First-principles data

According to DFT-PBEsol, TaHf₃C₃Sn in P3m1 (at 6 GPa) has a lattice constant a of 3.619 Å, a lattice constant c of 11.18 Å, a density of 11.41 g/cm³, a mean distance to the nearest neighbour of 2.222 Å and a mean distance from the Ta site to its 7 nearest neighbours of 2.628 Å.
According to DFT-PBEsol, fluorite PrO₂ in Fm-3m has a lattice constant a of 5.357 Å, a density of 7.472 g/cm³, a mean distance to the nearest neighbour of 2.319 Å, a shortest distance from Pr to its first shell of neighbours of 2.319 Å and a longest distance from Pr to its first shell of neighbours of 2.319 Å. In the lab, it shows a = 5.393 Å (fluorite, powder, diffraction).
According to DFT-PBEsol, SnO₂ in P3₂21 has a lattice constant a of 5.227 Å, a lattice constant c of 6.257 Å, a density of 5.071 g/cm³, a mean distance to the nearest neighbour of 1.957 Å and a shortest distance from Sn to another atom of 1.957 Å. Experimentally, SnO2 (P42/mnm) has a density of 7 g/cm³ (288 to 298 K).
According to PBE+U, BaAgVF₇ in C2 has a lattice constant a of 11.53 Å, a lattice constant b of 10.43 Å, a lattice constant c of 5.852 Å and a β of the conventional cell of 116.5 °.
At the DFT-PBE level, NiAs-type MoN in P6₃/mmc (under uniaxial strain of +1.5% in the [1-100] direction) shows a lattice constant a of 2.888 Å, a lattice constant c of 5.660 Å, a density of 9.020 g/cm³, a mean distance to the nearest neighbour of 2.179 Å, a shortest distance from N to its first shell of neighbours of 2.179 Å and a longest distance from N to its first shell of neighbours of 2.184 Å. As measured, unstrained MoN (phase not stated) has a density of 9180 kg/m³, or 9.18 g/cm³.
At the DFT-PBEsol level, YbAu₂In in Fm-3m ((111) in-plane biaxial strain of -1.5%) shows a lattice constant a of 6.793 Å, a density of 14.46 g/cm³, a mean distance to the nearest neighbour of 2.918 Å, a shortest distance from Au to its first shell of neighbours of 2.914 Å, a longest distance from Au to its first shell of neighbours of 3.022 Å and a strain normal to the (111) plane of 1.446 %. Experiment gives unstrained YbAu2In (Heusler type, Fm-3m) a = 6.86 Å (298 K, cubic cell doubled relative to CsCl cell).
At the DFT-PBEsol level, HfZrTi₂O₈ in C222 ((001) in-plane biaxial strain of -0.75%) shows a lattice constant a of 5.450 Å, a lattice constant b of 10.01 Å, a lattice constant c of 5.540 Å, a density of 5.422 g/cm³, a mean distance to the nearest neighbour of 1.975 Å and a shortest distance from Ti to its first shell of neighbours of 1.960 Å.
At the DFT-PBEsol level, TaNbMoSi6 in P2 (-1% uniaxial strain along [001]) shows a lattice constant a of 4.694 Å, a lattice constant b of 6.548 Å, a lattice constant c of 4.686 Å, a density of 7.132 g/cm³, a mean distance to the nearest neighbour of 2.551 Å and a shortest distance from Si to its first shell of neighbours of 2.536 Å.